DFT results

* TiZrSb (I4/mmm): DFT (r2SCAN) quadrupole coupling size (Ti) 17.5 MHz, highest NQR line (Ti) 3.76 MHz, field gradient Vzz (Sb) 1.22 ×10²¹ V/m², field gradient's asymmetry (Sb) 0.28, quadrupole coupling size (Sb) 16.1 MHz, highest NQR line (Sb) 4.75 MHz
* ZnAg₈Mg₂ (Imm2): DFT (r2SCAN) plasma frequency 7.11 eV, rms Fermi velocity 10.4 ×10⁵ m/s, resistivity times mean free path 10.7 ×10⁻¹⁶ Ω m², lowest plasma frequency 6.87 eV, highest plasma frequency 7.32 eV, resistivity times mean free path along best axis 9.93 ×10⁻¹⁶ Ω m²
* CuMn3(PO4)4 (Pm): r²SCAN+U (remark: metallic, and in good metals electrons carry most of the heat) bulk over shear modulus 1.20, longitudinal sound speed 5.98 km/s, transverse sound speed 3.76 km/s, mean sound speed 4.14 km/s, Debye temperature 552 K, minimum lattice thermal conductivity 1.5 W/(m K)
* Zn₃PdHf₂ (P6/mmm): DFT (r2SCAN) states at the Fermi level 0.64 per eV per atom
* B19 CdMg: DFT (r2SCAN) elastic constant (C11) 85.6 GPa, elastic constant (C12) 34.7 GPa, elastic constant (C13) 34.8 GPa, elastic constant (C22) 84.0 GPa, elastic constant (C23) 30.2 GPa, elastic constant (C33) 90.1 GPa
* AgCl4F (C2/c): r²SCAN+rVV10 electron mass within layers 1.1 m_e, electron density of states mass 1.9 m_e, effective density of conduction states at 300 K 6.8e+19 per cm³, distance to the next conduction band 0.47 eV, hole mass 3.1 m_e, hole mass within layers 2.6 m_e
* Bi₂FeHo₆ (P6̄2m): r²SCAN+rVV10 net moment without 4f moments 0.47 μB per formula unit, magnetisation without 4f moments 0.023 T, spin polarisation at Fermi level percent without 4f moments 44
* Zn₂Au₅Sr₅ (C2/m): DFT (r2SCAN) field gradient Vzz (Zn) 6.17 ×10²¹ V/m², field gradient's asymmetry (Zn) 0.01, quadrupole coupling size (Zn) 18.2 MHz, highest NQR line (Zn) 5.46 MHz
* Er(SeO3)F (P21/c): DFT (r2SCAN) shear modulus 49.7 GPa, Young's modulus 122 GPa, Poisson ratio 0.23, density 6.62 g/cm³, hydrostatic bulk modulus 71.0 GPa, universal anisotropy index 0.64
* Ag₃NiY₄ (P4/mmm): DFT (r2SCAN) elastic constant (C11) 114 GPa, elastic constant (C12) 53.3 GPa, elastic constant (C13) 60.1 GPa, elastic constant (C33) 109 GPa, elastic constant (C44) 29.0 GPa, elastic constant (C66) 31.6 GPa
* Ni₆MgSc₁₂ (Im3̄): DFT (r2SCAN) states at the Fermi level per eV per atom of its element (Sc 3d) 1.32, states at the Fermi level per eV per atom of its element (Ni 3d) 0.45
* CrP₄ (C2/c): DFT (r2SCAN) shear modulus 78.1 GPa, Young's modulus 184 GPa, Poisson ratio 0.18, density 3.76 g/cm³, hydrostatic bulk modulus 88.1 GPa, universal anisotropy index 2.6; vs observed: bulk modulus = 132.3 GPa (powder, X-ray diffraction in a diamond anvil cell)
* ferroelectric NaNO₂: DFT (r2SCAN) gap slope with pressure -37.3 meV/GPa, computed gap slope with log volume 1.07 eV, computed least direct gap slope with log volume 1.00 eV, hydrostatic bulk modulus 28.6 GPa; vs observed: bulk modulus = 21.9 GPa (single crystal, X-ray diffraction in a diamond anvil cell)
* Fe₄La₂Ra₂O₁₁ (Cmmm): r²SCAN+U shifted to the HSE06 gap refractive index at 589 nm (along a) 2.29, refractive index at 589 nm (along b) 2.28, refractive index at 589 nm (along c) 2.31
* RhNb₅ (Cmmm): DFT (r2SCAN) electrons per atom (filled shells, Nb 4d) 4.2, band centre from the Fermi level (filled shells, Nb 4d) -2.06 eV, electrons per atom (filled shells, Rh 4d) 8.1, band centre from the Fermi level (filled shells, Rh 4d) -3.43 eV
* Pr₃Cu₂CmO₈ (P4mm): hybrid DFT (HSE06) (remark: 4f levels left out) computed least direct gap 1.83 eV